First-principles data

HfTi3N4 (C2/m), -1.2% equibiaxial strain in (100); DFT (PBEsol); density of states within about 0.4 eV of the Fermi energy 0.386 states/eV per atom; strain energy 5.158 meV atom⁻¹; direction-averaged in-plane stress σip (positive for tension) -6.787 GPa
MnFeTe2 (P-3m1); CHGNet 0.3.0 (machine-learned potential); V/N 19.7 Å³/atom
FeGeSSe (Pmc21); DFT (PBEsol) (remark: not the ground state); V/N 17.9 Å³/atom
ZnGeN2 (zinc germanium dinitride) (R3m), +2% [0001] uniaxial strain, lateral dimensions fixed; DFT (PBEsol); mean NN distance 1.882 Å; maximum distance from N to its first-shell neighbors 2.126 Å
WS2 (tungsten disulphide) (P6_3/mmc), -0.8% equibiaxial strain in (0001); PET-OMAD-S+D3(BJ) (machine-learned potential); strain energy 2.169 meV atom⁻¹; direction-averaged in-plane stress σip (positive for tension) -2.682 GPa
Ge3Si3N8 (R3), -1.5% equibiaxial strain in (0001); PBE0@PBE; calculated minimum direct energy gap 5.655 eV
BeSO4 (F-43m); MACE-MPA-0 (machine-learned potential); heat of formation -1.94 eV atom⁻¹ [observed: BeSO4 (α, I-4): formation enthalpy -288.05 kcal/mol, or -2.0818 eV/atom (298 K)]
CaGe2 (calcium digermanide) (Cmmm); PBE+D3(BJ); calculated energy gap 0.00 eV
L12 titanium trialuminide; r2SCAN meta-GGA; density of states within about 0.2 eV of the Fermi energy 0.544 states/eV per atom; Voigt–Reuss–Hill shear modulus 78.88 GPa; Young's modulus (Voigt–Reuss–Hill average) 192.9 GPa; C11 205.6 GPa; C12 71.05 GPa; C44 87.73 GPa [observed: TiAl3 (tI8, I4/mmm): shear modulus 93 GPa (polycrystal, average of single-crystal constants); TiAl3 (I4/mmm): Young's modulus 215 GPa]
O3-lithium titanium disulfide; optB88-vdW; V/N 16.1 Å³/atom [observed: LiTiS2 (P-3m1): volume 16.03 Å³/atom (diffraction)]
LaTa3O9 (C2/m), [001] axis strained uniaxially by -1.6%; DFT (PBE); calculated energy gap 2.32 eV [observed: unstrained LaTa3O9 (perovskite): band gap 3.87 eV]
CdHgS2 (P3m1), +0.8% equibiaxial strain in (10-10); HSE06@PBE; calculated energy gap 1.09 eV
Al (Fm-3m); PET-OMAD-S (machine-learned potential); bulk modulus B 82 GPa [observed: bulk modulus 70 GPa (typical value)]
cubic cesium tin tribromide, [110] axis strained uniaxially by -2%; PBE+D3(BJ); harmonic average of the effective mass of holes over crystal directions 0.047 m₀; strain energy 0.900 meV atom⁻¹; uniaxial stress (tension positive) -0.352 GPa
GeSiP2 (P3m1); DFT-LDA; calculated energy gap 0.93 eV
TaGe (P6_3/mmc); vdW-DF-cx (remark: doubtful: it includes the strain energy of another functional's geometry); heat of formation -0.12 eV atom⁻¹
AuInTe2 (R-3m); DFT (PBE); V/N 27.5 Å³/atom
Sr2PbNbO6 (P4/mmm), using the Sr2TiNbO6 cell parameters; r2SCAN meta-GGA; mean NN distance 2.117 Å; average nearest-neighbor distance at the 6-coordinate Pb site 2.026 Å
LiCuS (F-43m), at 4 GPa; PET-OMAD-S (machine-learned potential); V/N 13.0 Å³/atom
MgPbO2, sheet, +1% biaxial strain in its plane; DFT (PBEsol); mean NN distance 2.145 Å; thickness d from the bottommost to the topmost atom 10.62 Å; shortest bond length from O to its first coordination sphere 2.006 Å; maximum distance from O to its first-shell neighbors 2.327 Å
Ti2NiCu (P21/m), +1.5% uniaxial strain along [001]; DFT-LDA; V/N 13.1 Å³/atom
h-boron nitride (P6_3/mmc); GW (G0W0 from PBEsol); calculated minimum direct energy gap 5.121 eV [observed: BN (hexagonal (h-BN), P63/mmc): smallest direct gap 6.4 eV (film, 300 K, photocurrent spectroscopy)]
ZrTi3O8 (Cmmm), -2.4% biaxial strain in the (010) plane, other dimensions held; rigid-ion Morse (force field); strain energy 26.78 meV atom⁻¹; direction-averaged in-plane stress σip (positive for tension) -17.25 GPa
AuCuSn8 (C222), [100]–[001] shear strain: +3%; SCAN (remark: doubtful); density of states within about 0.2 eV of the Fermi energy 0.418 states/eV per atom
tetragonal tungsten silicide (I4/mmm); rSCAN; density of states within about 0.2 eV of the Fermi energy 0.073 states/eV per atom
Mg2ZnO3 (P-3m1), [0001] axis strained uniaxially by +2%; PET-OMAD-S (machine-learned potential); V/N 9.6 Å³/atom
BaSrNiWO6 (F-43m), [001] axis strained uniaxially by -1.6%; PBEsol+U; net spin moment 0.20 μB/atom
LiAgCl2 (P4/mmm); DFT (PBE) (remark: without LO-TO splitting); highest Γ-point phonon frequency 188 cm⁻¹
Sr2AlTaO6 (P4/mmm), -0.5% uniaxial strain along [100]; DFT (PBEsol); strain energy 0.375 meV atom⁻¹; uniaxial stress (tension positive) -1.748 GPa
Co2GeSi (P21), -2.4% biaxial strain in the (100) plane, other dimensions held; DFT (PBE); strain energy 20.42 meV atom⁻¹; direction-averaged in-plane stress σip (positive for tension) -12.16 GPa
Ru3Ni (P-6m2), +3% biaxial strain in the (0001) plane, other dimensions held; PET-OMat-S (machine-learned potential); lowest optical-branch frequency at the BZ center (negative for an imaginary mode) 125.2 cm⁻¹
Sc2Ge2Se5 (P-3m1); vdW-DF-cx; harmonic average of the effective mass of holes over crystal directions 0.612 m₀